Computed values

Formula  Symmetry  Case  Method  Result  experiment
tetragonal TaSi₂  I4/mmm  -  PBEsol  crystal density 9.116 g/cm3; average nearest-neighbor distance 2.666 Å; lattice parameter a 3.254 Å; c 8.156 Å; mean Ta-site bond distance (CN = 12) 2.780 Å  TaSi2 (P6222): density = 9.14 g/cm³ (given as specific gravity)
cubic NbC  Fm3̄m  at the lattice parameters of VC  MACE-MPA-0 (machine-learned potential)  bulk modulus B 680 GPa  unstrained NbC (NaCl type, Fm-3m): bulk modulus = 311 GPa
cubic Ni  Fm3̄m  -  LDA  cell volume per atom 10.0 A^3/atom  volume = 10.94 Å³/atom (293 K, diffraction)
Na4SiGeO6  Cm  at 3 GPa  PBEsol+D3(BJ)-ATM  calculated lowest direct bandgap 3.962 eV  -